{"formula": "monoclinic FeCoNi₂", "sg": "Cm", "case": "(001) biaxial strain, ε = +2%", "xc": "DFT (LDA)", "volume [Å³ per atom]": 10.4}
{"formula": "Zn2As2O7", "sg": "C2/m", "case": "+1% biaxial strain in the (100) plane", "xc": "PET-OMat-S+D3(BJ) (machine-learned potential)", "volume [Å³ per atom]": 12.3, "experiment": "unstrained Zn2As2O7 (C2/c): volume = 12.13 Å³/atom (240 K, diffraction)"}
{"formula": "CdF2", "case": "sheet", "xc": "DFT (r2SCAN)", "electron affinity [eV]": 4.57}
{"formula": "GeS", "case": "sheet", "xc": "DFT (r2SCAN)", "ionization potential [eV]": 5.35}
{"formula": "Zr2Nb6C3N5", "sg": "P3m1", "case": "+3% biaxial strain in the (0001) plane, other dimensions held", "xc": "DFT (PBE)", "density of states within about 0.4 eV of the Fermi level [states/eV per atom]": 0.562, "mean in-plane stress, positive in tension [GPa]": 14.33}
{"formula": "monoclinic Sc₄InGaN₆", "sg": "Pm", "xc": "DFT (PBEsol)", "remark": "doubtful", "mean electronic relative permittivity": 9.506}
{"formula": "ZrTi3O8", "sg": "Cm", "xc": "DFT (r2SCAN)", "remark": "doubtful", "mean electron mass [electron masses]": 2.21}
{"formula": "Sr2MgReO6", "sg": "Fm-3m", "xc": "DFT (PBE)", "energy of formation [eV per atom]": -2.46}
{"formula": "orthorhombic NaV₆O₁₅F", "sg": "Amm2", "xc": "PBE+U", "largest spin moment on one atom [μB]": 0.000}
{"formula": "In2Al2As2SbP", "sg": "Pm", "xc": "PBE+SOC", "theoretical smallest direct gap [eV]": 0.228}
{"formula": "orthorhombic SrY₂CoO₅", "sg": "Immm", "case": "(001) biaxial strain, ε = -1.2%", "xc": "PET-OMat-S (machine-learned potential)", "energy relative to the unstrained cell [meV/atom]": 2.902, "mean in-plane stress, positive in tension [GPa]": -2.865}
{"formula": "Zn2TeSe", "sg": "P-4m2", "case": "+1% biaxial strain in the (100) plane", "xc": "DFT (PBE)", "remark": "without LO-TO splitting", "top optical phonon [cm⁻¹]": 179}
{"formula": "delta-tungsten mononitride", "sg": "P-6m2", "xc": "PET-OMat-S (machine-learned potential)", "elastic constant C44 [GPa]": 87.30}
{"formula": "orthorhombic NaLiSb₂Se₄", "sg": "Pmm2", "case": "ε_[001] = +2%, uniaxial", "xc": "DFT (r2SCAN)", "volume [Å³ per atom]": 25.1}
{"formula": "monoclinic Pt₂AuAg", "sg": "P2/m", "case": "+3.6% [010]/[001] shear strain", "xc": "PET-MAD-S 1.6 (machine-learned potential)", "energy relative to the unstrained cell [meV/atom]": 2.028, "shear stress [GPa]": 1.153}
{"formula": "monoclinic Ta₂TiVC₄", "sg": "P2/m", "xc": "DFT (PBEsol)", "lattice constant a [Å]": 5.279, "lattice constant b [Å]": 3.072, "lattice constant c [Å]": 5.320, "density [g/cm³]": 10.39, "mean distance to the nearest neighbour [Å]": 2.149, "β of the conventional cell [°]": 109.6}